DFT (PBE) run on zinc-blende GaP (space group F-43m) finished: volume per atom = 20.8 Å³/atom [lab value: volume 20.24 Å³/atom (diffraction)]
DFT (PBE) run on AsGa, +2% uniaxial deformation along [111] finished: volume per atom = 24.3 Å³/atom [lab value: unstrained AsGa (F-43m): volume 22.59 Å³/atom (diffraction)]
DFT (PBE) run on CdHgAsBr (space group R3m), -2.4% uniaxial strain along [0001] finished: volume per atom = 32.7 Å³/atom
MACE-MPA-0 (machine-learned potential) run on As2OSr4 (space group I4/mmm, tetragonal) finished: volume per atom = 27.9 Å³/atom
DFT-LDA run on C2GeSn2 (space group Imm2, orthorhombic), P = 1.5 GPa finished: volume per atom = 16.6 Å³/atom
rigid-ion Morse (force field) run on O8SiSnTi2 (space group Pmmm, orthorhombic), P = 4 GPa finished: volume per atom = 10.2 Å³/atom
DFT (PBEsol) run on Mo4GaSe8 (space group F-43m) finished: volume per atom = 20.0 Å³/atom [lab value: volume 20.26 Å³/atom (diffraction)]
rSCAN run on CMgSeSn (space group R3m, rhombohedral) finished: volume per atom = 21.8 Å³/atom
DFT (PBEsol) run on Ag5Sr (space group P6/mmm, hexagonal) finished: volume per atom = 20.8 Å³/atom [lab value: volume 21.29 Å³/atom (diffraction)]
DFT (PBEsol) run on HfN3Nb2 (space group P-3m1, trigonal) finished: volume per atom = 10.8 Å³/atom
r2SCAN meta-GGA run on Sr2FeNbO6 (space group P4/mmm), +1.5% biaxial strain in the (110) plane finished: volume per atom = 12.9 Å³/atom
PET-MAD-S 1.6 (machine-learned potential) run on bridgmanite (MgO3Si) (space group Pnma, orthorhombic) finished: volume per atom = 8.1 Å³/atom [lab value: volume 8.14 Å³/atom (298 K, diffraction)]